First-principles data

At the DFT-PBEsol level, Mg3Ag2Te4 (space group P-43m) shows a volume of 30.2 Å³/atom.
According to DFT-PBEsol, orthorhombic TaScMg2 (space group No. 25) (+1% biaxial strain parallel to (001)) has a volume of 20.3 Å³/atom.
According to DFT-PBE, orthorhombic ordered Zr0.5Ti0.5O2 (space group No. 31) (+3% [100] uniaxial strain) has a volume of 19.5 Å³/atom.
According to Stillinger-Weber (force field), tetragonal ordered CdTe0.5S0.5 (space group No. 115) has a volume of 29.1 Å³/atom.
According to optB88-vdW, cubic ZrSiO4 (space group No. 216) has a volume of 23.9 Å³/atom. As measured, ZrSiO4 (I41/amd) has a volume of 10.95 Å³/atom (diffraction).
According to GFN1-xTB (tight binding), GeSi3 (space group Fmm2) has a volume of 23.7 Å³/atom.
According to DFT (LDA), wurtzite CdSe (space group No. 186) has a volume of 27.8 Å³/atom. Experimentally, CdSe (P63mc) has a volume of 28.05 Å³/atom (diffraction).
At the PET-OMat-S (machine-learned potential) level, trigonal EuGeN2 (space group No. 156) shows a volume of 16.3 Å³/atom.
At the PET-MAD-S 1.6 (machine-learned potential) level, tetragonal Al12MoTaTi2 (space group No. 123) shows a volume of 15.4 Å³/atom.
According to DFT-PBEsol, rhombohedral Sc2O3 (space group No. 167) (+2% [0001] uniaxial strain) has a volume of 11.7 Å³/atom. As measured, unstrained Sc2O3 (Ia-3) has a volume of 11.96 Å³/atom (diffraction).
At the MACE-MPA-0 (machine-learned potential) level, tetragonal ordered Hf0.25Zr0.75O2 (space group No. 115) shows a volume of 11.6 Å³/atom.
At the DFT-PBE level, hexagonal Fe3HoGe2 (space group No. 191) shows a volume of 15.1 Å³/atom.
At the PET-OMAD-S (machine-learned potential) level, monoclinic PbSnCa4O8 (space group No. 10) (-2% biaxial strain parallel to (100)) shows a volume of 12.9 Å³/atom.
According to SevenNet-0 (machine-learned potential), monoclinic V2TiWO8 (space group No. 6) has a volume of 11.1 Å³/atom.
At the DFT-PBE level, Ta3Ti2WN6 (space group P3) (-1.2% biaxial strain in the (0001) plane) shows a volume of 10.9 Å³/atom.
At the SevenNet-0 (machine-learned potential) level, bcc Nb (under an applied pressure of 5 GPa) shows a volume of 17.8 Å³/atom. When Nb (Im-3m) at ambient pressure is measured, the volume is 17.98 Å³/atom (diffraction).
According to PET-OMat-S (machine-learned potential), orthorhombic Sn2NiAg5 (space group No. 25) has a volume of 18.3 Å³/atom.
According to DFT (LDA), GaSb (space group I4mm) (at 1.5 GPa) has a volume of 23.5 Å³/atom.
At the DFT (r2SCAN) level, TiTaNbC3 (space group I4mm) shows a volume of 10.9 Å³/atom.
According to MACE-MPA-0+D3(BJ) (machine-learned potential), KF (space group Fm-3m) has a volume of 19.1 Å³/atom. In the lab, KF (Fm-3m) shows a volume of 19.11 Å³/atom (diffraction).
According to DFT-PBEsol, orthorhombic Ru2Si (space group No. 62) (+1% biaxial strain parallel to (100)) has a volume of 13.0 Å³/atom.
According to r2SCAN+D3(BJ), cubic Li3Bi (space group Fm-3m) has a volume of 18.2 Å³/atom.
At the rev-vdW-DF2 level, trigonal SnPbS2 (space group No. 156) shows a volume of 31.6 Å³/atom.
According to PBE+D3(BJ), trigonal ordered WSe0.5Te1.5 (space group No. 164) (under an applied pressure of 2 GPa) has a volume of 22.2 Å³/atom.
At the PBE+D3(BJ) level, ScNbS2Se2 (space group P3m1) shows a volume of 20.2 Å³/atom.
According to PET-OMat-S (machine-learned potential), tetragonal Ru2YP2 (space group No. 139) has a volume of 15.7 Å³/atom.
According to DFT (r2SCAN), rhombohedral Ti2Si3C3Sn2 (space group No. 160) has a volume of 15.5 Å³/atom.
At the DFT (LDA) level, rhombohedral MoRuN2 (space group No. 166) (under an applied pressure of 4 GPa) shows a volume of 9.5 Å³/atom.
At the DFT-PBEsol level, cubic InCr3N (space group No. 221) shows a volume of 11.6 Å³/atom.
At the DFT-PBEsol level, cubic GaAgPtCd (space group No. 216) shows a volume of 16.4 Å³/atom.
According to WC, CsCl-type YMg has a volume of 26.5 Å³/atom. Experiment gives it a volume of 27.65 Å³/atom (diffraction).
According to DFT-PBE, tetragonal ZnCd3S2Se2 (space group No. 139) has a volume of 21.3 Å³/atom.